Computed values

Calculations on Cs2NiH4 (I4/mmm) with HSE06 hybrid DFT yield a computed band gap of 2.73 eV.
With r2SCAN+D4, we obtain for (SOBr2)(SO2Cl2) (P1, triclinic) a density of 2.54 g/cm³ and an energy above competing phases of 22 meV/atom.
Calculations on intermetallic AcCuSn (P-6m2, hexagonal) with r2SCAN meta-GGA yield a density of 8.27 g/cm³, a cohesive energy of 4.16 eV/atom and a states at Fermi level of 0.518 per eV per atom.
With r2SCAN meta-GGA, we obtain for the thallium scandium fluoride Tl3ScF6 (Cc, monoclinic) a density of 6.99 g/cm³, an energy above competing phases of 17 meV/atom and a cohesive energy of 4.41 eV/atom.
Calculations on MgSeO3 (Pnma) with r2SCAN meta-GGA yield a density of 4.42 g/cm³ and a cohesive energy of 4.31 eV/atom.
With r2SCAN meta-GGA, we obtain for KNaCr2Te4 (Imma) a density of 5.08 g/cm³, an energy above competing phases of 60 meV/atom and a cohesive energy of 2.98 eV/atom.
With r2SCAN meta-GGA, we obtain for the strontium nickel nitride Sr8NiN (P-3m1, trigonal) a volume of 41.8 Å³ per atom.
Calculations on the lutetium tin oxide Lu2Sn2O7 (Fd-3m, cubic) with an optimally tuned hybrid (PBE-based) yield a tuned share of exact exchange at short range of 26.4 % and a spread of the Wannier function that it's tuned on of 1.03 Å².
Calculations on the lithium magnesium bromide Li2MgBr4 (Cmmm, orthorhombic) with r2SCAN+rVV10 yield a shear modulus of 16 GPa and a Young's modulus of 40 GPa.
Calculations on intermetallic UGaAl (P6/mmm, hexagonal) with r2SCAN meta-GGA yield a density of 8.71 g/cm³, an energy above competing phases of 75 meV/atom, a cohesive energy of 4.23 eV/atom and a states at Fermi level of 0.80 per eV per atom.
Calculations on the lithium tantalum tungsten oxide LiTaWO6 (Ima2, orthorhombic) with GGA-PBE yield a net moment of 0.00 μB per atom.
With r2SCAN meta-GGA, we obtain for Ti2TcAl (P4/mmm) a net moment of 0.00 μB per atom.
With r2SCAN meta-GGA, we obtain for SrCoAsF (P4/nmm, tetragonal) (remark: the magnetic order is undecided) a largest atomic moment of 0.64 μB, a magnetisation of 0.10 T, a size of the spin polarisation at Fermi level of 35 % and a lead of parallel spins over the best other order of 0.0 meV per magnetic atom.
Calculations on GaSeBr (P3m1, trigonal) with r2SCAN+rVV10 yield a net moment of 0.00 μB per atom.
With GGA-PBE, we obtain for intermetallic LiY2Sn2 (P4/mbm, tetragonal) an energy of formation of -0.64 eV per atom.
Calculations on Al4O5F2 (Amm2) with GGA-PBE yield a computed band gap of 3.66 eV.
Calculations on the calcium vanadium oxide CaVO2 (R-3m, rhombohedral) with r2SCAN meta-GGA yield a net moment of 0.00 μB per atom.
With r2SCAN+rVV10, we obtain for ordered MnSe0.5S0.5 (Pmmn, orthorhombic) a density of 5.07 g/cm³, an energy above competing phases of 8 meV/atom and a cohesive energy of 4.19 eV/atom.
With r2SCAN+rVV10, we obtain for WO3 (P4mm) a density of 6.96 g/cm³, an energy above competing phases of 29 meV/atom and a cohesive energy of 6.54 eV/atom. Experimentally, WO3 (P21/c) has a density of 7.16 g/cm³ (specific gravity) and a cohesive energy of 2439.8 kJ/mol (atomisation enthalpy at 298 K).
With r2SCAN+U, we obtain for LaCoO3 (Pm-3m) a largest atomic moment of 1.97 μB and a size of the spin polarisation at Fermi level of 100 %.
Calculations on the cadmium chromium fluoride CdCrF5 (C2/c, monoclinic) with r2SCAN+U yield a volume of 13.8 Å³ per atom.
Calculations on the calcium manganese nitride CaMnN (P42/mmc, tetragonal) with r2SCAN meta-GGA yield a density of 3.73 g/cm³.
With r2SCAN meta-GGA, we obtain for the gadolinium yttrium copper telluride GdYCu2Te4 (Cccm, orthorhombic) an energy of formation of -1.00 eV per atom.
Calculations on the cesium lanthanum chloride Cs3LaCl6 (R3, rhombohedral) with r2SCAN0 yield a volume of 42.2 Å³ per atom.
With r2SCAN+rVV10, we obtain for Ba(OH)2·H2O (Cm, monoclinic) a density of 3.80 g/cm³, an energy above competing phases of 32 meV/atom and a cohesive energy of 4.14 eV/atom. In experiments on Ba(OH)2(H2O) (phase not stated), the density is 3.743 g/cm³ (298 K).
With GGA-PBE, we obtain for MnV(BO3)2 (R-3, rhombohedral) a largest atomic moment of 3.88 μB, a magnetisation of 0.75 T, a size of the spin polarisation at Fermi level of 100 % and a lead of parallel spins over the best other order of 27 meV per magnetic atom.
With DD-r2SCANH with spin-orbit coupling, we obtain for Na3ZnO(PO4) (Pna21, orthorhombic) an excess of the least direct gap over the band gap by DD-r2SCANH of 0.00 eV.
With r2SCAN meta-GGA, we obtain for monoclinic Nd2O3 (remark: 4f moments left out) a net moment of 0.00 μB per atom.
With HSEsol, we obtain for chalcopyrite ZnGeP2 (I-42d) a volume of 19.6 Å³ per atom. When it is measured, the volume is 20.05 Å³/atom (diffraction).
With r2SCAN+D3, we obtain for the zirconium iodide ZrI2 (C2/m, monoclinic) a density of 6.03 g/cm³, an energy above competing phases of 89 meV/atom and a states at Fermi level of 0.40 per eV per atom.
Calculations on cubic CsK2Sb with HSEsol yield an energy of formation of -0.48 eV per atom.
With an optimally tuned hybrid (PBE-based), we obtain for the potassium tantalum chloride KTaCl6 (I-4, tetragonal) a tuned share of exact exchange at short range of 42.5 % and a spread of the Wannier function that it's tuned on of 1.41 Å².